First-principles data

| Crystal | Symmetry | Case | Method | Remark | Result | experiment |
|---|---|---|---|---|---|---|
| Nb2Pd | I4/mcm, tetragonal | - | DFT-r2SCAN | - | orientationally averaged unscreened plasma frequency 3.602 eV; Drude plasma frequency for light polarized in the basal plane 3.381 eV; unscreened plasma frequency along c 4.007 eV; direction-averaged ρλ 11.06 10⁻¹⁶ Ω m²; ρλ figure of merit for basal-plane transport 12.38 10⁻¹⁶ Ω m²; product of resistivity and electron mean free path along the c direction 9.115 10⁻¹⁶ Ω m² | - |
| InGaAl4P6 | P3m1, trigonal | (0001)-plane biaxial strain: -2% | DFT-r2SCAN | - | minimum optical phonon frequency ω_min at the Γ point (imaginary modes negative) 47.35 cm^-1; average high-frequency dielectric constant 7.944; orientationally averaged refractive index in the long-wavelength limit 2.818; signed birefringence (nε − nω) 0.054 | - |
| HgHfCl6 | R-3, rhombohedral | - | DFT-PBEsol | without LO-TO splitting | highest Γ-point phonon frequency 335 cm^-1 | - |
| LaTaSi | P4/nmm | - | LAK | - | computed band gap 0.00 eV | - |
| Ti2Ge | P4/nmm, tetragonal | - | r2SCAN+SOC | - | formation energy from the elements -0.65 eV/atom | - |
| Cd4MgS4Se | R3m, rhombohedral | - | DFT-HSE06 | without LO-TO splitting | highest Γ-point phonon frequency 367 cm^-1 | - |
| Cd3HgS2Te2 | P3m1 | +2% uniaxial strain along [0001] | N12 | without LO-TO splitting | highest Γ-point phonon frequency 268 cm^-1 | - |
| ScAlN2 | P4/nmm | - | DFT-r2SCAN | - | unit-cell edge length a 3.081 Å; length of lattice vector c 8.440 Å; volumetric mass density 4.143 g cm⁻³; nearest-neighbor distance averaged over all atoms 2.007 Å | - |
| cubic CdTe | - | (111)-plane biaxial strain: -1% | DFT-HSE06 | - | computed band gap 1.53 eV | unstrained CdTe (F-43m): band gap = 1.5 eV (bulk) |
| SnGeSi | P-3m1 | +1.8% shear strain between [11-20] and [1-100] | DFT-PBEsol | - | computed band gap 0.00 eV | - |
| Ta8Cu | I4/mmm | - | DFT-HSE06 | - | DOS within ~0.2 eV of EF 0.669 states/eV per atom | - |
| HfScB4 | P6/mmm, hexagonal | periodic 1/1 multilayer | DFT-PBEsol | - | volume per atom 9.8 A^3/atom | - |
| K3YI6 | R-3, rhombohedral | - | LAK | - | mh* (harmonic average over directions) 0.904 mₑ | - |
| Mg2Zn2S3Te | Amm2, orthorhombic | at 3 gigapascals | AM05 | - | computed band gap 1.13 eV | - |
| PNO2Br6 | C2/m, monoclinic | - | HSE06+D3(BJ) | - | computed band gap 1.57 eV | - |
| VPd2 | Cmcm, orthorhombic | at the lattice parameters of VCu2 | DFT-PBEsol | - | minimum optical phonon frequency ω_min at the Γ point (imaginary modes negative) 144.9 cm^-1 | - |
| BaCu2In | R-3m | - | DFT-HSE06 | without LO-TO splitting | highest Γ-point phonon frequency 182 cm^-1 | - |
| AlNiP | P-6m2, hexagonal | at the lattice parameters of MgNiP | DFT-r2SCAN | without LO-TO splitting | highest Γ-point phonon frequency 399 cm^-1 | - |
| CaZnBr2 | R-3m, rhombohedral | - | DFT-PBEsol | - | mh* (harmonic average over directions) 1.132 mₑ; C11 20.19 GPa; C12 4.46 GPa; C13 1.19 GPa; C33 7.27 GPa | - |
| MgLaPd2Al | I-4m2, tetragonal | - | DFT-HSE06 | without LO-TO splitting | highest Γ-point phonon frequency 299 cm^-1 | - |
| CdZnIn4O8 | R3m | - | M08-SO | - | computed smallest direct gap 4.823 eV | - |
| K2CdGeSe4 | I-42m, tetragonal | - | DFT-HSE06 | - | computed smallest direct gap 2.873 eV | - |
| Ca2Cu2SiGe | P-6m2, hexagonal | - | DFT-r2SCAN | - | formation energy from the elements -0.45 eV/atom | - |
| MgCu5 | Cmmm, orthorhombic | - | DFT-PBEsol | - | volume per atom 12.3 A^3/atom | - |
| Ga3PAsSb | C2221 | - | DFT-r2SCAN | - | computed smallest direct gap 0.990 eV | - |
| RbIrS2 | P-3m1, trigonal | - | r2SCAN+SOC | - | mh* (harmonic average over directions) 1.079 mₑ | - |
| WTaAl6 | C2/m, monoclinic | - | DFT-PBEsol | - | bulk modulus K 146 GPa | - |
| C49 HfGe2 | - | - | PET-MAD-S 1.6 (machine-learned potential) | - | volume per atom 17.7 A^3/atom | volume = 18.03 Å³/atom (diffraction) |
| Hf5TiS6 | P-62m, hexagonal | (0001)-plane biaxial strain: -1% | PET-OMAD-S (machine-learned potential) | - | strain-induced change in total energy 2.610 meV/atom; average in-plane normal stress (+ tensile, − compressive) -2.694 GPa | - |
| K4H3F | I4/mmm, tetragonal | at 3 gigapascals | DFT-PBEsol | - | minimum optical phonon frequency ω_min at the Γ point (imaginary modes negative) 83.80 cm^-1; average high-frequency dielectric constant 2.697; orientationally averaged refractive index in the long-wavelength limit 1.642; signed birefringence (nε − nω) -0.006 | - |
| BaPbCdO2Cl2 | Cm | - | WC | - | computed smallest direct gap 2.750 eV | - |
| Ba2CaS3 | Immm, orthorhombic | at the lattice parameters of Ba2SrS3 | DFT-r2SCAN | - | nearest-neighbor distance averaged over all atoms 3.074 Å; average distance from the Ca site to its 6 nearest neighbors 3.052 Å | - |